DFT-LDA run on GaInSeTe in P3m1, isolated sheet, 4-layer slab finished: energy of cleavage = 0.16 J/m²
PBE0@PBE run on MoWS4 in Cm, isolated sheet, 2-layer slab finished: calculated bandgap energy = 2.44 eV [experiment: MoWS4 (alloy, P63/mmc): band gap = 2.2 eV (1 layer, 300 K, scanning tunnelling spectroscopy)]
DFT (PBEsol) run on Rb2S in Pnma finished: formation energy per atom = -1.03 eV/atom [experiment: Rb2S (Fm-3m): formation enthalpy = -83.2 kcal/mol (298 K)]
PBE0@PBE run on rhombohedral BiI3, isolated sheet, 1 layer thick (remark: doubtful: the k-points may have missed a band edge, or a crossing of bands) finished: calculated bandgap energy = 3.98 eV [experiment: BiI3 (6-layer polytype, R-3): band gap = 2.8 eV (film, 1 layer, scanning tunnelling spectroscopy)]
PBE+D3(BJ) run on BiSbSe2Te in R-3m finished: mh* (harmonic average over directions) = 0.137 m₀
DFT (PBE) run on LuF3 in P-3m1, (11-20) surface, 7.7 Å film finished: surface energy per unit area = 0.38 J/m²
r2SCAN+rVV10 run on Ni3Co3Fe2 in Pmmm finished: electronic DOS in a window of about ±0.4 eV centered on the Fermi energy = 0.698 states/eV per atom, degree of spin polarisation around EF = -62.34 %, largest local magnetic moment (spin contribution) = 3.037 Bohr magnetons
PET-OMAD-S (machine-learned potential) run on TiSi in Cmmm, (010) face, 12.4 Å thick film finished: surface energy per unit area = 1.27 J/m²
HSE06@PBE run on scheelite-type YAsO4 in I41/a finished: calculated bandgap energy = 6.03 eV
r2SCAN0 run on In2Ga2Se3Te in P3m1 finished: calculated widest band gap in the vicinity of the Fermi level = 1.809 eV, calculated highest occupied to lowest unoccupied eigenvalue gap = 1.809 eV
SCC-DFTB (tight binding) run on diamond cubic Si in Fd-3m, neutral Si vacancy, 32-atom cell finished: total magnetization of the cell = 0.000 Bohr magnetons, largest local magnetic moment (spin contribution) = 0.000 Bohr magnetons
DFT (PBEsol) run on 2H-GaP, (11-20) face, 7.8 Å thick film (remark: doubtful: it includes the strain energy of another functional's geometry) finished: surface energy per unit area = 0.76 J/m² [experiment: GaP (zinc-blende, F-43m): surface energy = 1.9 J/m² ((110) face)]
HSE06@PBE run on Zn3Hg2S4Se in Cm finished: calculated widest band gap in the vicinity of the Fermi level = 1.259 eV, calculated highest occupied to lowest unoccupied eigenvalue gap = 1.259 eV
DFT-LDA run on wurtzite ZnO, (11-20) face, 4.9 Å thick film finished: EA = 4.89 eV [experiment: electron affinity = 4.38 eV ((11-20) face)]
DFT (PBEsol) run on PtHfS2Se2 in Pm finished: calculated direct band gap = 0.641 eV
PBE+D3 run on GaInN2 in Pmc21, (010) face, 17.5 Å thick film (remark: doubtful: it includes the strain energy of another functional's geometry) finished: surface energy per unit area = 1.70 J/m²
PET-OMat-S (machine-learned potential) run on Ba2ZnAsBi in Ima2 finished: V/N = 35.3 Å³/atom
PBE+rVV10L run on Cs3RbCl4 in Cmmm, neutral Rb-on-Cs antisite (site 2 of 2), 32-atom cell, from the pure elements (remark: doubtful: it includes the strain energy of another functional's geometry) finished: defect formation enthalpy ΔHf = 0.17 eV
PET-MAD-S 1.6 (machine-learned potential) run on Si4Ge2CSn in Pm finished: formation energy per atom = 0.28 eV/atom
TPSS run on SnGeSi in P3m1, neutral Si-on-Sn antisite defect (next to 1 Ge and 3 Si), cell size N_atoms = 24 (remark: doubtful) finished: electronic DOS in a window of about ±0.4 eV centered on the Fermi energy = 0.044 states/eV per atom
DFT (PBE) run on La2AlRu3 in R-3m finished: calculated bandgap energy = 0.00 eV
DFT (PBEsol) run on SnSiO4 in Pmn21, (100) face, 4.4 Å thick film finished: EA = 6.82 eV
DFT (PBEsol) run on Cu3Co in C2/c, (001) face, 5.3 Å thick film finished: electronic DOS in a window of about ±0.2 eV centered on the Fermi energy = 0.940 states/eV per atom, degree of spin polarisation around EF = -70.46 %, largest local magnetic moment (spin contribution) = 1.652 Bohr magnetons
DFT (PBE) run on CsRbH4P2O8 in Pm (remark: doubtful) finished: mh* (harmonic average over directions) = 5.119 m₀
PBE+D3(BJ) run on TaHfSe2Te2 in Pm, substitutional Br on the Se site (next to 2 Hf and 1 Ta), 1 of 8 replaced finished: unit cell dimension a = 6.325 Å, unit-cell edge length b = 3.664 Å, lattice constant c = 6.417 Å, average distance from the impurity site to the 3 nearest atoms = 2.782 Å, change in average atomic volume = 1.279 %
DFT (PBEsol) run on Al3Ni in Cmmm, neutral Ni-site vacancy, 48-atom simulation cell, Ni-rich chemical potentials finished: defect formation enthalpy ΔHf = 1.62 eV
SCAN run on Cr2BrCl5, isolated sheet finished: calculated bandgap energy = 2.86 eV
DFT (PBEsol) run on BiLi7O6 in R3, substitutional Cl on the O site (5-fold site), 1 of 12 replaced finished: total magnetization of the cell = 0.983 Bohr magnetons, largest local magnetic moment (spin contribution) = 0.155 Bohr magnetons
DFT (r2SCAN) run on WTaGe2Si2, (100) surface slab, thickness: approx. 8 Å, indexing: ordered cell finished: work function φ = 4.43 eV
r2SCAN+rVV10 run on W3MoS8 in Pmm2, neutral Li interstitial, 24-atom cell, from the pure elements (remark: doubtful: it includes the strain energy of another functional's geometry) finished: defect formation enthalpy ΔHf = -0.29 eV
PBE+D3(BJ) run on MoTaS4 in P-6m2 finished: K0 = 60 GPa
LAK run on InAl2AsBi2 in Cm, (010) face, 8.9 Å thick film (remark: doubtful: it includes the strain energy of another functional's geometry) finished: surface energy per unit area = 0.41 J/m²